First-principles data

When YNbO4 (yttrium orthoniobate) (P2/c) is calculated with PBEsol, the average volume per atom is 12 Å3/atom. Experimentally, YNbO4 (C2/c) has a volume of 12.36 Å³/atom (diffraction). We ran PBE on GeSc2Se2Te2 (Pmm2) and found that its average volume per atom is 27 Å3/atom. When FeSi-type ruthenium monosilicide is calculated with PBEsol, the average volume per atom is 13 Å3/atom. When BaSrZrTiO6 (Pmmm) is calculated with MACE-MPA-0+D3(BJ) (machine-learned potential), the average volume per atom is 14 Å3/atom.